DFT results

## orthorhombic CdO₄Sn₂Zn (Imm2)
r2SCAN+D3(BJ) results
calculated smallest direct gap: 1.151 eV

## rhombohedral Pb₂SeTe (R3̄m), -0.5% biaxial strain in the (0001) plane
WC results
calculated smallest direct gap: 0.533 eV
expt.: unstrained PbSe0.5Te0.5 (alloy, Fm-3m): band gap = 0.3 eV (300 K, optical gap)

## trigonal GaN₂Sc (P3m1), on the lattice of ScAlN2
GW (G0W0@PBE) results
calculated smallest direct gap: 3.343 eV

## Cd6SSe5 (P3m1), +1.12% shear strain between [0001] and [11-20]
LDA results
calculated smallest direct gap: 0.280 eV

## cubic K₂Te (Fm3̄m), -1% biaxial strain in the (110) plane
PBE0@PBE results
calculated smallest direct gap: 3.599 eV

## orthorhombic AlAsInSb (Pmm2)
HSE06 results
calculated smallest direct gap: 0.730 eV

## Sr2ZrSnO6 (Pmna)
HSE06@PBE results
calculated smallest direct gap: 4.129 eV

## tetragonal Ag₄HfS₂Se₂ (P4̄2₁m)
HSE06 results
calculated smallest direct gap: 2.380 eV

## CO2 (P42/mnm)
PBEsol results
calculated smallest direct gap: 0.699 eV

## beta-NaS, -3% biaxial strain in the (11-20) plane
PBE results
calculated smallest direct gap: 1.314 eV

## tetragonal CdCu₂S₄Ti (I4̄2m), -0.75% biaxial strain in the (110) plane
HSEsol results
calculated smallest direct gap: 1.889 eV

## tetragonal O₆PbSrTi₂ (I4̄2m), +1% biaxial strain in the (001) plane, other dimensions held
PBEsol results
calculated smallest direct gap: 1.908 eV

## tetragonal BaO₃Sn (I4/m)
PBE results
calculated smallest direct gap: 1.472 eV
expt.: BaO3Sn (cubic perovskite, Pm-3m): smallest direct gap = 3.1 eV (single crystal, optical transmission)

## tetragonal As₂S₂Te (I4₁md)
vdW-DF2 results
remark: doubtful: the gap is so narrow that the bands may be crossed or inverted
calculated smallest direct gap: 0.499 eV

## rhombohedral AlGaO₃ (R3c), +3% uniaxial strain along [0001]
HSE06@PBE results
calculated smallest direct gap: 5.505 eV
expt.: AlGaO3 (alloy, R-3c): band gap = 6.45 eV (film, XPS energy-loss onset)

## orthorhombic Ge₃Si₅ (Pmm2), +4.5% biaxial strain in the (001) plane, other dimensions held
HSE06 results
remark: doubtful: the step to a band edge, which was taken from another method's bands, may not hold here
calculated smallest direct gap: 0.932 eV